{"formula": "Au7Pt2", "sg": "P-31m", "xc": "r2SCAN", "density [g/cm³]": 19.25, "mean distance to the nearest neighbour [Å]": 2.871, "lattice constant a [Å]": 4.989, "lattice constant c [Å]": 7.076, "mean distance from the Pt site to its 12 nearest neighbours [Å]": 2.875}
{"formula": "Al8AsN2P4Sb", "sg": "No. 38", "case": "-2.25% axial strain in the [001] direction", "xc": "r2SCAN", "longest distance from P to its first shell of neighbours [Å]": 2.364, "mean transverse strain [%]": 0.767}
{"formula": "Mo2Se6W", "sg": "No. 187", "case": "biaxial ε_∥ = +3%, (0001) plane", "xc": "r²SCAN+D3(BJ)", "volume [Å³ per atom]": 22.1}
{"formula": "C10H8N2S2", "sg": "No. 14", "case": "at 2 gigapascals", "xc": "HISS", "theoretical band gap [eV]": 3.76}
{"formula": "N8Si5Zr", "sg": "No. 82", "xc": "HSE06", "theoretical smallest direct gap [eV]": 4.729}
{"formula": "S5Se2Sn7", "sg": "No. 12", "xc": "r2SCAN", "density [g/cm³]": 5.389, "mean distance to the nearest neighbour [Å]": 2.916, "lattice constant a [Å]": 18.10, "lattice constant b [Å]": 4.155, "lattice constant c [Å]": 10.16, "β of the conventional cell [°]": 112.0}
{"formula": "Sr3V2O8", "sg": "R-3m", "case": "-0.75% uniaxial strain along [1-100]", "xc": "PBEsol", "volume [Å³ per atom]": 13.8, "measured": "unstrained Sr3V2O8 (R-3m): volume 14.10 Å³/atom (diffraction)"}
{"formula": "Cu4GeHg2S4Se4Si", "sg": "No. 1", "case": "at 2 gigapascals", "xc": "HSE06", "volume [Å³ per atom]": 20.8}